First-principles data

* wurtzite aluminum antimonide [No. 186]: DFT (LDA) V/N 28.3 A^3/atom [measured: AlSb (F-43m): volume 28.86 Å³/atom (diffraction)]
* hexagonal gadolinium oxide: DFT-r2SCAN V/N 14.2 A^3/atom [measured: Gd2O3 (Ia-3): volume 15.70 Å³/atom (diffraction)]
* trigonal F6 Fe1 Pt1 [No. 163], AFM stacking of FM (0001) layers: DFT-PBEsol V/N 12.3 A^3/atom
* tetragonal ordered Sn0.5Ge0.5Se [No. 123]: PET-OMAD-S (machine-learned potential) V/N 23.9 A^3/atom
* fergusonite lutetium niobate [No. 15], +2% uniaxial deformation along [010]: DFT-PBEsol V/N 11.8 A^3/atom
* tetragonal Al5 Ru2 Ta1 [No. 139]: DFT-r2SCAN V/N 14.8 A^3/atom
* tetragonal C4H8I4Sn [No. 114], under 6 GPa pressure: HSE06+D3(BJ) V/N 14.3 A^3/atom [measured: C4H8I4Sn (P-421c) at ambient pressure: volume 19.25 Å³/atom (298 K, diffraction)]
* sinoite (disilicon dinitride oxide): DFT-r2SCAN V/N 11.9 A^3/atom [measured: volume 11.70 Å³/atom (diffraction)]
* monoclinic Sr2SnO4 (strontium orthostannate) [No. 14], +1.6% uniaxial deformation along [010]: DFT-r2SCAN V/N 16.6 A^3/atom
* triclinic C2H6N10O2 [No. 2], under 3 GPa pressure: r2SCAN+D3(BJ) V/N 7.8 A^3/atom [measured: C2H6N10O2 (P-1) at ambient pressure: volume 8.77 Å³/atom (298 K, diffraction)]
* triclinic Al3 Au1 O6 [No. 2], under 4 GPa pressure: DFT-HSE06 V/N 9.8 A^3/atom
* rhombohedral TaB2 (tantalum diboride) [No. 166]: DFT-PBEsol V/N 9.7 A^3/atom [measured: TaB2 (P6/mmm): volume 8.81 Å³/atom (diffraction)]
* tetragonal Ba3 N2 Ni1 O1 [No. 123]: SOGGA V/N 20.4 A^3/atom
* rhombohedral Hg1 S2 Se2 Zn3 [No. 160]: SevenNet-0 (machine-learned potential) V/N 23.5 A^3/atom
* trigonal Ni1 Ti1 [No. 147]: PET-OMAD-S (machine-learned potential) V/N 13.1 A^3/atom [measured: volume 13.66 Å³/atom (diffraction)]
* rhombohedral Al3 Ga1 In1 P5 [No. 160], (0001) plane strained biaxially by +2.4%: DFT-r2SCAN V/N 22.2 A^3/atom